First-principles data

lithium oxide (Li2O) [P4_2/mnm], (001) biaxial strain, ε = +2% | WC | volume: 10 Å³/atom [measured: unstrained Li2O (Fm-3m): volume = 8.18 Å³/atom (diffraction)]
Nb2Te [P4/nmm] | r2SCAN+rVV10+SOC | volume: 22 Å³/atom
Ga2MgTe4 [I-4] | DFT (r2SCAN) | volume: 33 Å³/atom
CaNiRuGe2 [I-4m2] | DFT (PBEsol) | volume: 17 Å³/atom
AgCo2Ni3 [P4/mmm], (001) biaxial strain, ε = +0.75% | DFT (r2SCAN) | volume: 12 Å³/atom
HfZr2 [P-62m] | DFT (r2SCAN) | volume: 23 Å³/atom
Ba2SeTe [P4/mmm] | r2SCAN0 | volume: 40 Å³/atom
L12 Pt3Sn [Pm-3m] | rVV10 | volume: 17 Å³/atom [measured: volume = 16.00 Å³/atom (diffraction)]
AuSbSr [F-43m] | DFT (r2SCAN) | volume: 29 Å³/atom [measured: AuSbSr (P63/mmc): volume = 27.40 Å³/atom (diffraction)]
PdPtTe2 [C2/m] | HSE12 | volume: 21 Å³/atom
Sr2Ag2SeTeF2 [P4mm] | PBE0 | volume: 22 Å³/atom
Al3Hf2Zr2 [P6/mmm] | hybrid DFT (HSE06) | volume: 20 Å³/atom
TiNbP2 [R3m] | MACE-MPA-0 (machine-learned potential) | volume: 15 Å³/atom
MgHgSn2As3P [P1], +2.25% biaxial strain in the (001) plane | hybrid DFT (HSE06) | volume: 28 Å³/atom
AlF4GaIn2O4 [Cm] | hybrid DFT (HSE06) | volume: 13 Å³/atom
LiNbO3-type zinc metastannate [R3c] | rigid-ion Morse (force field) | volume: 11 Å³/atom
mercury selenide (HgSe) [Cmc2_1] | DFT (r2SCAN) | volume: 30 Å³/atom [measured: HgSe (F-43m): volume = 27.98 Å³/atom (diffraction)]
Bi2SrZn2 [C2/m] | hybrid DFT (HSE06) | volume: 29 Å³/atom
TePI [P3m1] | DFT (LDA) | volume: 28 Å³/atom
AuSnZnZr [Pmmm] | SCAN | volume: 19 Å³/atom
CaPd2Zr [P4/mmm] | HSE12 | volume: 21 Å³/atom
MgHfGa6 [P4/mmm] | optB86b-vdW | volume: 17 Å³/atom
Al2GaN3 [P6_3mc], (0001) biaxial strain, ε = +1% | DFT (PBEsol) | volume: 11 Å³/atom
TaW2Mo [Immm], at 8 GPa | TM | volume: 16 Å³/atom